Computed values

Crystal  Symmetry  Case  experimental value  Theory  Remark  Result
Zn3InGaO6  R3m  -  -  r²SCAN  -  cell volume per atom 11.7 Å³/atom
MnFeB2  Amm2  -  MnFeB2 (alloy, Pnma): saturation moment per atom = 0.6816 μB (magnetometry)  r²SCAN  -  highest magnetic moment on any atom 2.48 μ_B; saturation magnetisation μ_0M_s 1.55 T; magnitude of the spin polarisation P at the Fermi energy 18 %; lowest energy among non-FM spin configurations, referenced to FM 44 meV per magnetic atom
rock-salt MgS  Fm-3m  -  refractive index = 2.268 (at 589 nm, 298 K)  an independent-particle absorption spectrum (r2SCAN, shifted to HSE06's gap)  -  calculated energy of the absorption threshold above the fundamental gap 1.05 eV; birefringence at 589 nm 0.000; optical constant n at 589 nm 2.32
r-BS  R-3m  -  -  r2SCAN+rVV10  -  formation enthalpy -0.49 eV per atom
CaRuO4  P2/c  temperature: 300, grain: 50, mass of: Ca, mass: 24.3  -  Boltzmann equation in r2SCAN, with Ca's mass set to 24.3  without scattering by spins  κl,avg (300 K, BTE, r2SCAN, mass of one element modified) 4.06 W/(m·K); lattice thermal conductivity along the most conductive direction at 300 K (BTE, r2SCAN, atomic mass of one element changed) 4.97 W/(m·K); r2SCAN BTE phonon thermal conductivity κph in the direction of poorest heat conduction at 300 K, with one element assigned a different mass 3.19 W/(m·K); r2SCAN-BTE phonon thermal conductivity anisotropy factor (highest/lowest direction) at 300 K after changing the atomic mass of one element 1.56; orientationally averaged lattice thermal conductivity κl at 300 K with monoisotopic elements and mass substitution on one species (Peierls–Boltzmann equation, r2SCAN) 4.09 W/(m·K); κph,a (300 K, r2SCAN BTE, modified mass for one atomic species) 4.06 W/(m·K)
YWN2  P-1  -  -  r²SCAN  -  rigidity modulus 146 GPa; Young's modulus E 365 GPa
eta-carbide-type Ti4Ni2O  -  -  -  r²SCAN  -  magnetization M 0.44 Bohr magnetons per atom
RbAuTe2  P4/mbm  (110) surface  -  r2SCAN+rVV10  -  surface energy per unit area 0.31 J m-2
Y3Ga5O12  Ia-3d  -  electronic permittivity = 3.72 (garnet)  HSE06  -  high-frequency dielectric constant ε∞ 3.65; min. optical phonon freq. (Γ point) 104 cm^-1; highest Γ-point phonon frequency including LO–TO splitting 758 cm^-1; average polar-mode frequency ⟨ω⟩ 251 cm^-1
Ba2CdSe3  Pnma  -  -  HSE06  -  calculated Eg^dir 2.59 eV
Cu2ZnSiSeS3  P1  -  -  r2SCAN+rVV10  -  calculated Eg^dir 1.81 eV
Ta2Se  P4/nmm  -  -  r2SCAN+rVV10  -  mean interband contribution to Im ε between 800 and 2500 nm 37.5; ⟨σ_abs⟩/V over the 700–1350 nm band for a small sphere in H₂O 4.4 μm² per μm³; ⟨σ_abs⟩/V over the 400–700 nm band for a small sphere in H₂O 15.2 μm² per μm³